DFT results

Calculations on a neutral vacant As site (next to 2 B and 2 Ga) in As2BGa3N2 (space group No. 8) (32-atom cell) with r²SCAN yield an average DOS within approximately ±0.4 eV of the Fermi level of 0.122 states/eV per atom.

With PET-OMat-S (machine-learned potential), we obtain for Co3Fe2Pd2 (space group No. 12) an arithmetic mean of the Voigt and Reuss shear moduli of 45.11 GPa, an aggregate Young's modulus Y (VRH) of 123.2 GPa, a highest Γ-point phonon frequency of the simulation cell of 236.0 cm-1, a ν_H of 0.366, a longitudinal sound speed in the polycrystalline material of 4.742 km s⁻¹ and a v_t (polycrystal) of 2.181 km s⁻¹.

With HSE, we obtain for ordered In0.2Al0.4Ga0.4Sb (space group No. 44) a strong optical absorption onset E_onset at 10 μm⁻¹ of 2.051 eV, a reflectance (589 nm) of 40.15 %, a real refractive index (589 nm) of 4.386, an imaginary refractive index (589 nm) of 0.550, a real refractive index (193 nm) of 0.922 and an imaginary refractive index (193 nm) of 2.447.

Calculations on a neutral Ba interstitial in Ba8SrPt4 (space group P-1) (26-atom cell) with r²SCAN yield a maximum host-atom displacement of 2.143 Å.

With SCAN+rVV10, we obtain for IrO4Y(001) (space group No. 14) (10.8 Å film) (remark: doubtful: it includes the strain energy of another functional's geometry) a surface formation energy of 1.52 J m-2.

With LAK, we obtain for the (11-20) surface of AuCuF6 (space group R-3) (10.6 Å film) an EA of 8.56 eV.

With PET-OMat-S (machine-learned potential), we obtain for Co7Fe (space group No. 187) a bulk elastic modulus of 128 GPa.

With r²SCAN, we obtain for a neutral Cu interstitial defect in ordered MgPbS1.5Se0.5 (space group No. 6) (32-atom cell) a maximum host-atom displacement of 0.367 Å.

Calculations on Cd substituting for Pd in TiPd2 (space group I4/mmm) (1 in 18) with r2SCAN+rVV10 yield an average DOS within approximately ±0.4 eV of the Fermi level of 0.548 states/eV per atom.

With PET-OMat-S (machine-learned potential), we obtain for Cu4NiPd(101) (space group No. 123) (10.2 Å film) a surface formation energy of 1.74 J m-2.

Calculations on a 2D form of S3Sn2 with HSE yield an ionization energy of 6.15 eV.

With GGA-PBEsol, we obtain for BiLa2Te (space group No. 166) a bulk elastic modulus of 57 GPa.

With HISS, we obtain for Al2Sc3Zn (space group No. 123) an average DOS within approximately ±0.2 eV of the Fermi level of 0.376 states/eV per atom.

Calculations on K-site Pb in AuBr6K2Mn (space group No. 2) (1 in 6) with GGA-PBEsol yield a length of lattice vector a of 6.966 Å, a b lattice parameter of 7.067 Å, a unit cell dimension c of 7.928 Å and a per-atom volume change ΔV/V_0 of 0.645 %.

With GAM, we obtain for IrNiSrZn(11-20) (space group No. 160) (8.4 Å film) a work function φ of 3.67 eV.

With SG4, we obtain for Al3Ge2Hf3Pt(10-10) (space group No. 189) (5.9 Å film) (remark: doubtful: it includes the strain energy of another functional's geometry) a surface formation energy of 1.63 J m-2.

Calculations on Pt substituting for Pd (site 4 of 4) in Sc2Pd9Te (space group P4/mmm) (11.1% Pt) with r²SCAN yield an average DOS within approximately ±0.4 eV of the Fermi level of 0.598 states/eV per atom.

Calculations on EuPd3 (space group No. 221) with GGA-PBEsol yield a length of lattice vector a of 4.098 Å, a density ρ of 11.37 g cm⁻³, an average distance from each atom to its closest neighbor of 2.897 Å and a minimum atomic pair distance r_min of 2.897 Å. Measurements on it find a = 4.09 Å.

With r²SCAN, we obtain for Ca2Cu2Ga(100) (space group No. 15) (13.7 Å film) an average DOS within approximately ±0.2 eV of the Fermi level of 0.477 states/eV per atom.

Calculations on La3Rh9B2Sb (space group P-3m1) with GGA-PBEsol yield an average DOS within approximately ±0.4 eV of the Fermi level of 0.681 states/eV per atom.

Calculations on a neutral S vacancy (site 2 of 2) in La2S3 (space group C2/m) (30-atom cell, La-rich) with GGA-PBEsol yield a formation enthalpy of 0.89 eV.

Calculations on Ir substituting for Co in Mg2Co3CuO8 (space group R3m) (1 in 6) with r2SCAN+rVV10 yield a cell spin magnetic moment of 4 μ_B and a largest on-site spin moment of 0.565 μ_B.

With GGA-PBEsol, we obtain for Ba-site K in Ba2Nb5O9 (space group No. 123) (1 in 4) (remark: doubtful: two programs disagree under PBEsol) a ΔE_sub of 1.65 eV.

Calculations on a neutral vacant Ge site (next to 1 Ge and 3 Si) in GeSi2 (space group No. 38) (36-atom cell, Ge-rich) with HSE (remark: doubtful: it includes the strain energy of another functional's geometry) yield a formation enthalpy of 4.29 eV.

Calculations on the (100) surface of MgPt2Si2 (space group C2/m) (9.9 Å film) with GGA-PBEsol yield an average DOS within approximately ±0.2 eV of the Fermi level of 0.271 states/eV per atom.

With SevenNet-l3i5 (machine-learned potential), we obtain for Cu4Pd8ScY3 (space group No. 71) a bulk elastic modulus of 113 GPa.

Calculations on a film, in (010) orientation, of Fe2O7PV (about 8 Å thick ({11-20} on the underlying hexagonal axes)) with HSE yield a largest on-site spin moment of 3.509 μ_B.

With revTPSS, we obtain for a 2D form of ordered Sn0.5Ge0.5Se2 an ionization energy of 5.94 eV.

Calculations on vanadium-site Mn in Mo2N4TiV (space group No. 156) (1 in 4) with mBEEF (remark: doubtful: it includes the strain energy of another functional's geometry) yield a ΔE_sub of 1.48 eV.

With GGA-PBEsol, we obtain for In3Ga2P5 (space group C2) (remark: doubtful) a mean high-frequency relative permittivity of 11.23 and a directionally averaged long-wavelength refractive index of 3.351.

With mBEEF, we obtain for a neutral vacant Te site in Te2Zr3 (space group No. 139) (25-atom cell) an average DOS within approximately ±0.4 eV of the Fermi level of 0.735 states/eV per atom.

With HSE12, we obtain for ScZr8(10-10) (space group No. 191) (7.4 Å film) (remark: doubtful: it includes the strain energy of another functional's geometry) a surface formation energy of 2.21 J m-2.